Calculations on ordered Si₀.₅Ge₀.₅ [Ama2, orthorhombic] with GGA-PBEsol yield a volume per atom of 21.3 Å³ per atom.
With HSE06 hybrid DFT, we obtain for In₄GaAlN₆ (indium gallium aluminum nitride) [Cm, monoclinic] a computed energy band gap of 1.71 eV.
Measurements on unstrained Mn3AlC (perovskite type, Pm-3m) find an ordered moment of 1.25 μB (for Mn). Calculations on Mn₃AlC (manganese aluminum carbide) [Pm3̄m, cubic] (-0.8% uniaxial strain along [110]) with revPBE yield a density of states within about 0.2 eV of the Fermi energy of 0.734 states/eV per atom, a spin polarisation near the Fermi level of -41.56 % and a largest on-site spin moment of 1.340 μ_B.
In the lab, InF3 (R-3c) shows a formation enthalpy of -1189.9 kJ/mol (298 K). With LAK, we obtain for InF3 [R-3c] (started as R32) (remark: doubtful: it includes the strain energy of another functional's geometry) a formation energy from the elements of -2.98 eV/atom.
Calculations on GeSiO4 [Fmmm] with rigid-ion Morse (force field) yield a volume per atom of 19.6 Å³ per atom.
With PET-OMAD-S (machine-learned potential), we obtain for Ta2SiGe [Pmm2] (+1.5% uniaxial strain along [010], other dimensions held) a lowest zone-center optical phonon frequency (negative if imaginary) of 121.6 cm⁻¹.
With rev-vdW-DF2, we obtain for SrMgTi2O6 [I4mm] (remark: doubtful) an electron effective mass m* of 0.86 m0.
Experiment gives Au (Fm-3m) a volume of 16.88 Å³/atom (293 K, diffraction). Calculations on Au (gold) with GGA-PBE yield a volume per atom of 18.2 Å³ per atom.
With Tersoff (force field), we obtain for ordered Ge₀.₅₆₂₅Si₀.₄₃₇₅ [Pm, monoclinic] (+2.4% biaxial strain in the (100) plane, other dimensions held) an energy relative to the unstrained structure of 15.23 meV/atom and a direction-averaged in-plane stress σ_ip (positive for tension) of 4.503 GPa.
With SCAN, we obtain for the Ti-Au-Cu compound Ti₂AuCu [P4mm, tetragonal] a volume per atom of 15.3 Å³ per atom.
With revPBE, we obtain for Nb2Ge3C5 [R3m] a formation energy from the elements of 0.41 eV/atom.
With GGA-PBE, we obtain for Cs2CuF6 [Fm-3m] a density of states within about 0.2 eV of the Fermi energy of 0.604 states/eV per atom, a spin polarisation near the Fermi level of 99.99 % and a largest on-site spin moment of 0.482 μ_B.